{"compound": "cuprite (Cu2O)", "system": "(111) facet, 9.8 Å thin film", "method": "DFT-PBEsol", "mean NN distance [Å]": 1.829, "distance between the top and bottom atomic planes of the slab [Å]": 8.680, "shortest interatomic distance [Å]": 1.806}
{"compound": "BN", "space_group": "P-6m2, hexagonal", "system": "2D form, 1-layer-thick film", "method": "r2SCAN+rVV10", "conduction band minimum below the vacuum level [eV]": 0.86, "measured": "BN (cubic, F-43m): electron affinity -0.3 eV"}
{"compound": "InGa2Al3P6", "space_group": "Cm, monoclinic", "method": "DFT (r2SCAN)", "directionally averaged hole effective mass (harmonic mean) [mₑ]": 0.373}
{"compound": "CdCl2", "space_group": "P-4m2, tetragonal", "system": "2D form, 1-layer-thick film", "method": "PBE+D3", "theoretical lowest direct band-gap energy E_dir [eV]": 3.731, "measured": "bulk CdCl2 (R-3m): band gap 6.4 eV (single crystal, near-normal-incidence reflectance)"}
{"compound": "ZrTa2C3", "space_group": "P2/m, monoclinic", "system": "neutral tantalum vacancy (site 3 of 3), 24-atom cell, μ_i = μ_i(pure element)", "method": "DFT-PBEsol", "defect formation energy [eV]": 6.26}
{"compound": "CaAl2Si2", "space_group": "P-3m1, trigonal", "system": "neutral aluminum-on-calcium antisite defect, +1% biaxial strain in the (0001) plane, 30-atom supercell", "method": "DFT-PBE", "N(E) within ~0.4 eV of E_F [states/eV per atom]": 0.199}
{"compound": "PtPdSe2S2", "space_group": "P21/c", "method": "HSE06@PBE", "theoretical widest DOS gap near the Fermi level E_F [eV]": 1.094, "theoretical HOMO-LUMO energy gap ΔE_HL [eV]": 1.094}
{"compound": "TaMoSe4", "space_group": "Cm, monoclinic", "system": "neutral selenium vacancy (site 1 of 4), 36-atom cell, μ_i = μ_i(pure element)", "method": "rVV10", "defect formation energy [eV]": 2.66}
{"compound": "Mo3Sb7", "space_group": "Im-3m, cubic", "method": "DFT (r2SCAN)", "length of lattice vector a [Å]": 9.620, "measured": "a = 9.559 Å (cubic Ir3Ge7-type, single crystal, X-ray diffraction)"}
{"compound": "ordered Si0.75Ge0.25", "space_group": "P-4m2, tetragonal", "method": "DFT-PBEsol", "crystallographic density D_x [g cm⁻³]": 3.136, "mean NN distance [Å]": 2.372, "average distance d_avg from Ge to the 4 nearest atoms [Å]": 2.398, "average distance d_avg from Si to the 4 nearest atoms [Å]": 2.375}
{"compound": "HfSnSeS3", "system": "sheet", "method": "r2SCAN+D3(BJ)", "average in-plane Young's modulus Y_2D [N/m]": 68.15}
{"compound": "BiIr2NbS8", "system": "neutral sulfur vacancy (site 5 of 8) in a sheet, supercell of 36 atoms", "method": "DFT-PBEsol", "theoretical HOMO-LUMO energy gap ΔE_HL [eV]": 0.069}
{"compound": "Hf2WTi2C5", "space_group": "R3m, rhombohedral", "method": "DFT-PBEsol", "length of lattice vector a [Å]": 3.132, "lattice parameter c [Å]": 38.37}
{"compound": "double perovskite Ba2ZnMoO6", "system": "nitrogen replacing oxygen, substituted fraction x = 1/24", "method": "DFT-PBEsol", "substitution energy [eV]": 4.70}
{"compound": "A15 Ti3Sb", "system": "cadmium replacing antimony, 12.5% Cd doping", "method": "optB88-vdW", "remark": "doubtful: the average over energy may be far from the value at the Fermi level itself, and can even change the other way", "N(E) within ~0.4 eV of E_F [states/eV per atom]": 1.510}
{"compound": "Mg3CdZn2O6", "space_group": "Pm, monoclinic", "system": "neutral zinc vacancy (site 2 of 2), supercell of 24 atoms", "method": "WC", "total magnetization of the cell [Bohr magnetons]": 2, "maximum spin magnetic moment on a single atom [Bohr magnetons]": 0.280}